First-principles data

RaSiN2 (Cmce) | HSE06 | calculated E_gap: 3.90 eV
CsAcTe2 (R-3m) | r²SCAN+rVV10 | calculated E_gap: 2.14 eV
MnReO5 (C2/c) | r²SCAN | calculated E_gap: 0.91 eV
OsPt2Sb2As2Te2 (Pbca) | HSE06 | calculated E_gap: 0.29 eV
InZr2N2 (R3m) | r²SCAN | calculated E_gap: 0.00 eV
LiCu2SbO4 (C2/c) | HSE06 | calculated E_gap: 1.91 eV
Be2Zn3Al5As5Te5 (P2221) | r²SCAN | calculated E_gap: 1.88 eV
Ni4Be2Zn2Si (I4mm) | r²SCAN | calculated E_gap: 0.00 eV
CuSb4I11Br8Cl24 (P-1) | rev-vdW-DF2 | calculated E_gap: 0.63 eV
KMgB3O6 (C2221) | HSE06 | calculated E_gap: 6.15 eV
cubic ZnS | HSE06 | calculated E_gap: 3.43 eV [lab value: band gap 3.84 eV (β, zincblende)]
U3Hf5C8 (C2/m) | PBEsol | calculated E_gap: 0.00 eV
La2Ni7Al3 (P2/m) | r²SCAN | calculated E_gap: 0.00 eV
InTeI (Pmn21) | HSE06 | calculated E_gap: 2.31 eV
Ag7ZnGa7TcTe4S12 (P1) | HSE06 | calculated E_gap: 1.75 eV
Ho2O2Te (I4/mmm) | HSE06 (remark: 4f levels left out) | calculated E_gap: 1.60 eV
CaCuAl (P-6m2) | r²SCAN | calculated E_gap: 0.00 eV
Na7Be8MnSiO4(AsO4)7 (I-4) | r²SCAN | calculated E_gap: 3.68 eV
KB4C2N3 (Cmcm) | HSE06 | calculated E_gap: 2.68 eV
PbLu2S4 (Pnma) | HSE06 | calculated E_gap: 2.91 eV
Sr29Ac2O32 (C2/m) | HSE06 | calculated E_gap: 4.34 eV
As4O6 (P63/mmc) | G0W0 with spin-orbit coupling | calculated E_gap: 6.62 eV [lab value: As4O6 (phase not stated): band gap 4.0 eV (approximate value)]
GaAlTe2 (P63mc) | HSE06+D3 | calculated E_gap: 0.99 eV
rock-salt ZrN | PBEsol | calculated E_gap: 0.00 eV [lab value: band gap 0 eV (a metal, no gap)]